1. Ag2 Hg1 Sn1 Te4(211) surface in I-42m: r2SCAN+rVV10 surface energy 0.40 J m-2
2. C16 Si15 Ti1(10-10) surface in P3m1: r²SCAN surface energy 2.44 J m-2
3. Cu2 Rb2 S2 Se1 Zn1 in Pnma: HSE theoretical E_gap 2.23 eV
4. orthorhombic MoO3: HSE theoretical E_gap 3.31 eV; vs measured: band gap = 3.2 eV (orthorhombic alpha-MoO3)
5. m-ZrO2: r²SCAN bulk modulus 189 GPa; vs measured: bulk modulus = 159 GPa (powder, 298 K, synchrotron X-ray diffraction under hydrostatic pressure)
6. Be3 Hg1 Te4 in Pmn21: r2SCAN+rVV10 calculated density 6.14 g/cm³, E_compound − E_competing phases 24 meV per atom, atomisation energy per atom 3.16 eV atom⁻¹
7. Ag1 Se5 Ta35 Te5 in P4: r2SCAN+rVV10 calculated density 13.75 g/cm³, E_compound − E_competing phases 122 meV per atom, atomisation energy per atom 7.12 eV atom⁻¹, DOS(EF) 0.77 per eV per atom
8. Zn2Sn2AsP3 in C2: HSE theoretical smallest direct gap 1.40 eV, theoretical E_gap with SO coupling 1.36 eV, calculated density 4.75 g/cm³, E_compound − E_competing phases 3 meV per atom